{"compound": "In6N5P", "space_group": "P3m1", "method": "GFN1-xTB (tight binding)", "elastic tensor component C44 [GPa]": 18.60, "polycrystalline Poisson's ratio ν (Hill average)": 0.348, "Vickers hardness HV from an empirical formula [GPa]": 3.607}
{"compound": "Ba2TaSnO6", "space_group": "P4/mmm", "method": "MACE-MPA-0 (machine-learned potential)", "elastic tensor component C44 [GPa]": 66.91, "polycrystalline Poisson's ratio ν (Hill average)": 0.210}
{"compound": "TiSiO4", "space_group": "I41md", "method": "MACE-MPA-0 (machine-learned potential)", "elastic tensor component C44 [GPa]": 156.0}
{"compound": "ordered InSe0.5S0.5", "space_group": "P3m1", "method": "PET-OMat-S+D3(BJ) (machine-learned potential)", "elastic tensor component C44 [GPa]": 10.11}
{"compound": "Rh2CoNiTi4", "space_group": "P4/mmm", "method": "PET-OMat-S (machine-learned potential)", "elastic tensor component C44 [GPa]": 54.22, "Γ-point frequency of the computational cell's topmost phonon branch [cm⁻¹]": 311.0, "polycrystalline Poisson's ratio ν (Hill average)": 0.425}
{"compound": "ordered Mg0.5Zn0.5Sn0.75Ge0.25O3", "space_group": "R3", "method": "MACE-MPA-0 (machine-learned potential)", "elastic tensor component C44 [GPa]": 44.80, "Γ-point frequency of the computational cell's topmost phonon branch [cm⁻¹]": 619.2, "formation energy referenced to the R3 phases of MgZnSn2O6 and MgZnGe2O6 [meV atom⁻¹]": 15.76, "polycrystalline Poisson's ratio ν (Hill average)": 0.321, "speed of sound (longitudinal, polycrystalline) [km s⁻¹]": 6.313, "polycrystalline shear wave velocity [km s⁻¹]": 3.239}
{"compound": "CdTl3InAs4Se", "space_group": "R3m", "method": "MACE-MPA-0+D3(BJ) (machine-learned potential)", "elastic tensor component C44 [GPa]": 9.92, "Γ-point frequency of the computational cell's topmost phonon branch [cm⁻¹]": 206.4, "formation energy referenced to the R3m phases of CdIn4As4Se and CdTl4As4Se [meV atom⁻¹]": -0.619}
{"compound": "ordered Sn0.5Si1.5Ge3Pb", "space_group": "P31m", "method": "MACE-MPA-0+D3(BJ) (machine-learned potential)", "elastic tensor component C44 [GPa]": 25.00, "polycrystalline Poisson's ratio ν (Hill average)": 0.305, "speed of sound (longitudinal, polycrystalline) [km s⁻¹]": 4.040, "polycrystalline shear wave velocity [km s⁻¹]": 2.138, "θD from the mean sound velocity [K]": 242.4}
{"compound": "CsInI2", "space_group": "P-3m1", "method": "PET-OMAD-S (machine-learned potential)", "elastic tensor component C44 [GPa]": 9.69, "polycrystalline Poisson's ratio ν (Hill average)": 0.345, "speed of sound (longitudinal, polycrystalline) [km s⁻¹]": 2.037, "polycrystalline shear wave velocity [km s⁻¹]": 0.992, "θD from the mean sound velocity [K]": 92.11}
{"compound": "Co2PdNi", "space_group": "R-3m", "method": "EAM (force field)", "elastic tensor component C44 [GPa]": 50.54, "polycrystalline Poisson's ratio ν (Hill average)": 0.344, "speed of sound (longitudinal, polycrystalline) [km s⁻¹]": 5.003, "polycrystalline shear wave velocity [km s⁻¹]": 2.440, "θD from the mean sound velocity [K]": 354.4}
{"compound": "MnFeNi2", "space_group": "P4/mmm", "method": "SevenNet-l3i5 (machine-learned potential)", "elastic tensor component C44 [GPa]": 110.5, "polycrystalline Poisson's ratio ν (Hill average)": 0.322}
{"compound": "LiGaS2", "space_group": "I-42d", "method": "SevenNet-0 (machine-learned potential)", "elastic tensor component C44 [GPa]": 29.96, "polycrystalline Poisson's ratio ν (Hill average)": 0.278, "speed of sound (longitudinal, polycrystalline) [km s⁻¹]": 4.790, "polycrystalline shear wave velocity [km s⁻¹]": 2.656, "θD from the mean sound velocity [K]": 322.1}
{"compound": "ZnHfO3", "space_group": "R3c", "method": "SevenNet-l3i5 (machine-learned potential)", "elastic tensor component C44 [GPa]": 70.03, "polycrystalline Poisson's ratio ν (Hill average)": 0.288, "speed of sound (longitudinal, polycrystalline) [km s⁻¹]": 5.460, "polycrystalline shear wave velocity [km s⁻¹]": 2.981, "θD from the mean sound velocity [K]": 433.7}
{"compound": "GaScAl2O6", "space_group": "R3", "method": "SevenNet-l3i5 (machine-learned potential)", "elastic tensor component C44 [GPa]": 94.09, "Γ-point frequency of the computational cell's topmost phonon branch [cm⁻¹]": 685.1, "formation energy referenced to the R3 phases of GaAl3O6 and GaSc3O6 [meV atom⁻¹]": 26.54}
{"compound": "ScSbSe2Te", "space_group": "R3m", "method": "PET-OMat-S+D3(BJ) (machine-learned potential)", "elastic tensor component C44 [GPa]": 33.12, "polycrystalline Poisson's ratio ν (Hill average)": 0.237}
{"compound": "InCu3O2", "space_group": "R-3m", "method": "PBE", "elastic tensor component C44 [GPa]": 4.71}
{"compound": "MoB2", "space_group": "P63/mmc", "method": "PET-OMAD-S (machine-learned potential)", "elastic tensor component C44 [GPa]": 207.3, "polycrystalline Poisson's ratio ν (Hill average)": 0.204, "speed of sound (longitudinal, polycrystalline) [km s⁻¹]": 8.783, "polycrystalline shear wave velocity [km s⁻¹]": 5.355, "θD from the mean sound velocity [K]": 836.9, "expt.": "MoB2 (phase not stated): Debye temperature 534 K (calorimetric, low-temperature heat capacity)"}
{"compound": "Hf3ZrP4I4", "space_group": "P3m1", "method": "MACE-MPA-0+D3(BJ) (machine-learned potential)", "elastic tensor component C44 [GPa]": 2.62, "Γ-point frequency of the computational cell's topmost phonon branch [cm⁻¹]": 308.8, "formation energy referenced to the P3m1 phases of ZrPI and HfPI [meV atom⁻¹]": -4.563, "polycrystalline Poisson's ratio ν (Hill average)": 0.297}
{"compound": "ordered Ga0.8Al0.2Sb", "space_group": "R3m", "method": "PET-MAD-S 1.6 (machine-learned potential)", "elastic tensor component C44 [GPa]": 24.28}
{"compound": "Ti12In2GaSn", "space_group": "P-6m2", "method": "PET-MAD-S 1.6 (machine-learned potential)", "elastic tensor component C44 [GPa]": 50.64, "Γ-point frequency of the computational cell's topmost phonon branch [cm⁻¹]": 276.8}
{"compound": "TaNb2B2", "space_group": "P4/mbm", "method": "PET-OMat-S (machine-learned potential)", "elastic tensor component C44 [GPa]": 179.1, "Γ-point frequency of the computational cell's topmost phonon branch [cm⁻¹]": 600.3, "formation energy referenced to the P4/mbm phases of Nb3B2 and Ta3B2 [meV atom⁻¹]": -7.321, "polycrystalline Poisson's ratio ν (Hill average)": 0.229, "speed of sound (longitudinal, polycrystalline) [km s⁻¹]": 6.872, "polycrystalline shear wave velocity [km s⁻¹]": 4.075}
{"compound": "Ba6PbSnO2", "space_group": "P4/mmm", "method": "SevenNet-0+D3(BJ) (machine-learned potential)", "elastic tensor component C44 [GPa]": 17.58, "Γ-point frequency of the computational cell's topmost phonon branch [cm⁻¹]": 284.7, "polycrystalline Poisson's ratio ν (Hill average)": 0.321, "speed of sound (longitudinal, polycrystalline) [km s⁻¹]": 3.292, "polycrystalline shear wave velocity [km s⁻¹]": 1.690, "θD from the mean sound velocity [K]": 175.8}
{"compound": "GeBiSbTe4", "space_group": "R3m", "method": "LDA", "elastic tensor component C44 [GPa]": 37.56, "polycrystalline Poisson's ratio ν (Hill average)": 0.234}
{"compound": "CoAuIn4", "space_group": "R-3m", "method": "MACE-MPA-0 (machine-learned potential)", "elastic tensor component C44 [GPa]": 27.42, "polycrystalline Poisson's ratio ν (Hill average)": 0.324, "speed of sound (longitudinal, polycrystalline) [km s⁻¹]": 3.470, "polycrystalline shear wave velocity [km s⁻¹]": 1.769, "θD from the mean sound velocity [K]": 210.3}
{"compound": "Sc4Zr2TiO12", "space_group": "R-3", "method": "SevenNet-0+D3(BJ) (machine-learned potential)", "elastic tensor component C44 [GPa]": 105.4, "Γ-point frequency of the computational cell's topmost phonon branch [cm⁻¹]": 718.6, "formation energy referenced to the R-3 phases of Sc4Ti3O12 and Sc4Zr3O12 [meV atom⁻¹]": 18.29}
{"compound": "CaAgAs", "space_group": "P-62m", "method": "PBEsol", "remark": "doubtful", "elastic tensor component C44 [GPa]": 45.94, "polycrystalline Poisson's ratio ν (Hill average)": 0.249, "speed of sound (longitudinal, polycrystalline) [km s⁻¹]": 4.604, "polycrystalline shear wave velocity [km s⁻¹]": 2.661, "θD from the mean sound velocity [K]": 320.6, "expt.": "Debye temperature 278 K (single crystal, calorimetric, low-temperature Cp/T fit with T^3 and T^5 terms)"}
{"compound": "SrZrO2", "space_group": "R3m", "method": "MACE-MPA-0 (machine-learned potential)", "elastic tensor component C44 [GPa]": 31.80, "polycrystalline Poisson's ratio ν (Hill average)": 0.353, "speed of sound (longitudinal, polycrystalline) [km s⁻¹]": 5.367, "polycrystalline shear wave velocity [km s⁻¹]": 2.557, "θD from the mean sound velocity [K]": 326.0}
{"compound": "CdZnSnGeO6", "space_group": "R3", "method": "PBE", "elastic tensor component C44 [GPa]": 22.21, "Γ-point frequency of the computational cell's topmost phonon branch [cm⁻¹]": 622.0, "polycrystalline Poisson's ratio ν (Hill average)": 0.295, "speed of sound (longitudinal, polycrystalline) [km s⁻¹]": 4.783, "polycrystalline shear wave velocity [km s⁻¹]": 2.578, "θD from the mean sound velocity [K]": 367.4}
{"compound": "InBPAs", "space_group": "P3m1", "method": "PET-MAD-S 1.6 (machine-learned potential)", "elastic tensor component C44 [GPa]": 40.39, "polycrystalline Poisson's ratio ν (Hill average)": 0.259, "Vickers hardness HV from an empirical formula [GPa]": 7.239, "speed of sound (longitudinal, polycrystalline) [km s⁻¹]": 5.447, "polycrystalline shear wave velocity [km s⁻¹]": 3.106, "θD from the mean sound velocity [K]": 382.9}
{"compound": "Fe2PtNi9", "space_group": "P-3m1", "method": "EAM (force field)", "elastic tensor component C44 [GPa]": 63.38}
{"compound": "ordered Ga0.5Al0.5Te", "space_group": "P3m1", "method": "PET-MAD-S 1.6+D3(BJ) (machine-learned potential)", "elastic tensor component C44 [GPa]": 9.29}
{"compound": "ordered TiTe0.25S0.75", "space_group": "P-6m2", "method": "PET-MAD-S 1.6 (machine-learned potential)", "elastic tensor component C44 [GPa]": 122.8, "polycrystalline Poisson's ratio ν (Hill average)": 0.264}